First-principles data

TlGaSeTe (P4mm); PBEsol; volume per atom 25.1 Å³/atom
monoclinic Hf1 N4 Ti1 Zr2 (P2/m, monoclinic), +1.2% (001) biaxial strain; PET-OMAD-S (machine-learned potential); volume per atom 11.2 Å³/atom
cubic Br6 Ca1 Cs2 Zn1 (Fm-3m, cubic); PET-OMat-S+D3(BJ) (machine-learned potential); volume per atom 33.0 Å³/atom
orthorhombic B6 Fe2 Ir1 Ni3 (Amm2, orthorhombic); SevenNet-0 (machine-learned potential) (remark: doubtful: it relaxed to a cell whose proportions differ from the given one's by over 8%); volume per atom 8.5 Å³/atom
rutile SnO2 (P42/mnm); revPBE; volume per atom 13.2 Å³/atom [lab value: volume = 11.91 Å³/atom (diffraction)]
ZB InP; PET-OMat-S (machine-learned potential); volume per atom 26.5 Å³/atom [lab value: volume = 25.27 Å³/atom (diffraction)]
monoclinic C1 Si1 (Cm, monoclinic); non-SCC DFTB (tight binding) (remark: doubtful: it relaxed to a cell whose proportions differ from the given one's by over 8%); volume per atom 11.8 Å³/atom [lab value: C1 Si1 (R3m): volume = 10.33 Å³/atom (diffraction)]
hexagonal Mg1 O2 Zn1 (P-6m2, hexagonal); PBE; volume per atom 11.6 Å³/atom
zinc-blende SiSn, uniaxial strain ∥ [111]: +2%; PET-OMat-S (machine-learned potential); volume per atom 28.4 Å³/atom
monoclinic Al2 Ga3 In1 N6 (Cm, monoclinic), -0.5% (001) biaxial strain; PBE; volume per atom 12.0 Å³/atom
rock-salt TiN (Fm-3m), -1% uniaxial strain along [001]; PBE; volume per atom 9.5 Å³/atom [lab value: unstrained TiN (Fm-3m): volume = 9.51 Å³/atom (diffraction)]
tetragonal Al2 O6 Pb1 Ti1 (I-42m, tetragonal); SevenNet-0 (machine-learned potential); volume per atom 10.4 Å³/atom
NaCl-type TlBr; PET-OMat-S (machine-learned potential); volume per atom 38.8 Å³/atom [lab value: TlBr (Pm-3m): volume = 31.52 Å³/atom (diffraction)]
monoclinic S1 Se7 W4 (Cm, monoclinic), -1% (001) biaxial strain; GFN1-xTB (tight binding); volume per atom 18.3 Å³/atom
HfNbC2 (P4/mmm); PET-OMat-S (machine-learned potential); volume per atom 11.9 Å³/atom
cubic perovskite CaSnO₃ (Pm-3m, cubic); LAK; volume per atom 13.1 Å³/atom [lab value: volume = 12.28 Å³/atom (diffraction)]
Cu4CdZnSn2S8 (P-42m), -0.5% biaxial strain in the (001) plane; PET-MAD-S 1.6 (machine-learned potential); volume per atom 20.5 Å³/atom
cubic Au (Fm-3m, cubic); r2SCAN; volume per atom 17.5 Å³/atom [lab value: volume = 16.96 Å³/atom (diffraction)]
orthorhombic Cd1 Mg1 O4 Zn2 (Amm2, orthorhombic); vdW-DF-cx; volume per atom 13.7 Å³/atom
VNbO4 (I-4m2), -1.5% uniaxial strain along [001]; PET-OMat-S (machine-learned potential); volume per atom 12.8 Å³/atom
orthorhombic Mo1 N4 W3 (Pmm2, orthorhombic); PBE; volume per atom 10.3 Å³/atom
tetragonal Ba1 Nb1 O6 Sr1 Zr1 (P4mm, tetragonal); LDA; volume per atom 13.5 Å³/atom
trigonal C1 Mo1 N1 Ti1 (P3m1, trigonal), uniaxial strain ∥ [0001]: +1%; SevenNet-l3i5 (machine-learned potential); volume per atom 10.5 Å³/atom
cubic Lu2 O7 Sn2 (Fd-3m, cubic); r²SCAN+rVV10; volume per atom 12.3 Å³/atom
W2Sn2S5Te3 (P3m1), +1% biaxial strain in the (0001) plane; rev-vdW-DF2; volume per atom 23.1 Å³/atom
orthorhombic Mo3 Nb1 (Cmmm, orthorhombic), uniaxial strain ∥ [010]: -1%; r2SCAN; volume per atom 16.1 Å³/atom
Ba3V2MoO9 (P1); PBE+U; volume per atom 13.8 Å³/atom
trigonal Cl6 Cs2 Cu1 Ga1 (P-3m1, trigonal); PBEsol; volume per atom 26.5 Å³/atom
SrGeMoO6 (P312), -2.25% biaxial strain in the (11-20) plane; PET-OMAD-S+D3(BJ) (machine-learned potential); volume per atom 12.7 Å³/atom
khatyrkite (Al₂Cu), +2% (001) biaxial strain; PET-OMat-S (machine-learned potential); volume per atom 15.2 Å³/atom [lab value: unstrained Al2Cu (I4/mcm): volume = 14.96 Å³/atom (diffraction)]
monoclinic Hf1 S5 Se3 Sn3 (Pm, monoclinic); optB88-vdW; volume per atom 24.7 Å³/atom
rhombohedral Al3 Cd1 Ga1 O8 Zn1 (R3m, rhombohedral), -0.75% (0001) biaxial strain; MACE-MPA-0 (machine-learned potential); volume per atom 10.4 Å³/atom